Calculated properties

DFT-HSE06 run on La2CoCrO6 [R-3] finished: maximum atom-resolved spin moment = 2.401 μ_B
HSE06+D3(BJ) run on C14H10Cl4FeO2S7 [P-1] finished: maximum atom-resolved spin moment = 4.006 μ_B
DFT-r2SCAN run on double perovskite Ca2MnWO6 finished: maximum atom-resolved spin moment = 4.409 μ_B [experiment: ordered moment = 4.91 μB (for Mn, 1.9 K, neutron powder diffraction)]
DFT-HSE06 run on Ti2CrN3 [I4/mmm], -0.75% biaxial strain in the (001) plane finished: maximum atom-resolved spin moment = 2.558 μ_B
BEEF-vdW run on Y2CoCrO6 [R-3], on the lattice of La2CoCrO6 finished: maximum atom-resolved spin moment = 2.722 μ_B
rev-vdW-DF2 run on TiVPtS6 [Cm], -3% biaxial (010) strain at constant perpendicular cell length finished: maximum atom-resolved spin moment = 0.882 μ_B, strain energy E_s = 12.98 meV atom⁻¹, mean in-plane stress (negative in compression) = -3.855 GPa
DFT-HSE06 run on Ba3FeTa2O9 [P-3m1], -3% biaxial strain in the (0001) plane finished: maximum atom-resolved spin moment = 3.697 μ_B
DFT-r2SCAN run on Co2HfZr2S8 [C2/m], in the Mn2HfZr2S8 lattice (remark: doubtful: the cell isn't fully relaxed) finished: maximum atom-resolved spin moment = 2.518 μ_B
DFT-HSE06 run on KTmS2 [R-3m] finished: maximum atom-resolved spin moment = 1.989 μ_B
DFT-PBEsol run on RbCoGaF6 [P312] finished: maximum atom-resolved spin moment = 2.614 μ_B
rev-vdW-DF2+SOC run on HfVBr6 [P-31m], up-up-down spin configuration finished: maximum atom-resolved spin moment = 2.426 μ_B, largest magnitude of the atomic orbital moment μ_L = 0.009 μ_B, energy relative to the ferromagnetically initialized solution = -43.67 meV per V atom
DFT-PBEsol run on NiMoF6 [R-3], +2.4% [0001] uniaxial strain, lateral dimensions fixed finished: maximum atom-resolved spin moment = 1.516 μ_B, strain energy E_s = 2.009 meV atom⁻¹, uniaxial stress σ (positive in tension) = 2.080 GPa
PBEsol+U run on LiLu2FeO6 [R-3], moments aligned in the same direction finished: maximum atom-resolved spin moment = 2.634 μ_B
DFT-HSE06 run on brownmillerite Sr2Fe2O5 [Pbcm], ε_[010] = +0.8%, uniaxial finished: maximum atom-resolved spin moment = 4.147 μ_B [experiment: unstrained Sr2Fe2O5 (Pnma): ordered moment = 4.5 μB (for Fe, 77 K)]
DFT (LDA) run on C4H24Cl2N8NiO8S4 [P-1] finished: maximum atom-resolved spin moment = 1.464 μ_B
DFT-HSE06 run on V2AgO6 [P-1], under an applied pressure of 4 GPa (remark: doubtful: the run may have ended in a false, metastable or unconverged electronic or spin state) finished: maximum atom-resolved spin moment = 0.160 μ_B
MS1 run on Ru2Ir9Co [P4/mmm], +2.4% biaxial strain in the (001) plane, other dimensions held (remark: doubtful) finished: maximum atom-resolved spin moment = 1.834 μ_B
WC run on LuVAsO [Pmma] finished: maximum atom-resolved spin moment = 2.349 μ_B
DFT-r2SCAN run on BaCaCo2O8 [C2], in the BaCaIr2O8 lattice finished: maximum atom-resolved spin moment = 1.408 μ_B
DFT-PBEsol run on Cd2FeHgTe4 [Pmm2] finished: maximum atom-resolved spin moment = 3.064 μ_B
HSE06+D3(BJ) run on HfZrVTe6 [Cm], alternating spin-up and spin-down (001) planes finished: maximum atom-resolved spin moment = 2.048 μ_B
DFT-r2SCAN run on CsCr5Se8 [C2/m], at 0.5 GPa finished: maximum atom-resolved spin moment = 3.191 μ_B
HSEsol run on Ti5CrN6 [C2/m] (remark: not the ground state) finished: maximum atom-resolved spin moment = 2.381 μ_B
DFT-HSE06 run on Ba3Mn2FeO9 [P3m1] finished: maximum atom-resolved spin moment = 3.890 μ_B
DFT-r2SCAN run on Ba2IrO4 [P4/mmm] finished: maximum atom-resolved spin moment = 1.680 μ_B [experiment: Ba2IrO4 (I4/mmm): ordered moment = 0.34 μB (for Ir, muon spin rotation)]
DFT-HSE06 run on MgCr2TaO6 [R3] finished: maximum atom-resolved spin moment = 2.812 μ_B
DFT-HSE06 run on cubic perovskite TlNiF3, biaxial ε_∥ = -1%, (110) plane (remark: doubtful: the result may have an error that comes from the set-up or the analysis) finished: maximum atom-resolved spin moment = 1.796 μ_B
AM05 run on PbMnWO6 [P312], 90° magnetic spiral finished: maximum atom-resolved spin moment = 2.599 μ_B, relative total energy (ferromagnetic start = 0) = -5.515 meV per Mn atom
HSE03 run on Cs3FeO4 [I4/mmm] finished: maximum atom-resolved spin moment = 3.178 μ_B
DFT-PBEsol run on FeIr2 [C2/m], spins up-up-down finished: maximum atom-resolved spin moment = 2.158 μ_B, energy relative to the FM-initialized state = -20.35 meV per Fe atom, D(E) averaged from about 0.4 eV below to about 0.4 eV above E_F = 1.124 states/eV per atom, spin polarisation near the Fermi level = 3.03 %
DFT-HSE06 run on RbCrS2O8 [P-3] finished: maximum atom-resolved spin moment = 2.848 μ_B
DFT-HSE06 run on OsTlCl6 [R-3m] finished: maximum atom-resolved spin moment = 2.105 μ_B